First-principles data

## Ca2ZrN2 [R-3m]
r²SCAN+rVV10 results
formation energy per atom: -1.41 eV per atom

## diplatinum silicide [Fm-3m, cubic]
r2SCAN results
formation energy per atom: -0.75 eV per atom
observed: Pt2Si (I4/mmm): formation enthalpy -190 kJ/mol (298.15 K, calorimetry)

## V2Mo3O14 [Pna21]
r²SCAN+U results
formation energy per atom: -2.02 eV per atom

## CrMn4Cu2Al5Si6 [P4mm, tetragonal]
r2SCAN results
formation energy per atom: -0.29 eV per atom

## Rb2Ba2Mg7Ga4F24 [Fd-3m, cubic]
r2SCAN results
formation energy per atom: -3.34 eV per atom

## PdCdAs [F-43m, cubic]
r2SCAN results
formation energy per atom: -0.24 eV per atom

## CaNbO3 [Pnma]
HSE06 results
formation energy per atom: -2.87 eV per atom

## RbYHf2O6 [C2/m, monoclinic]
r²SCAN0 results
formation energy per atom: -3.52 eV per atom

## BaHfP2 [I-42d, tetragonal]
HSEsol results
formation energy per atom: -1.03 eV per atom

## Ba3SrHf4O12 [Im-3m]
r2SCAN results
formation energy per atom: -3.64 eV per atom

## MgB2C [Cmmm, orthorhombic]
r2SCAN results
formation energy per atom: -0.04 eV per atom

## CoRh2 [Cm, monoclinic]
r2SCAN results
formation energy per atom: 0.02 eV per atom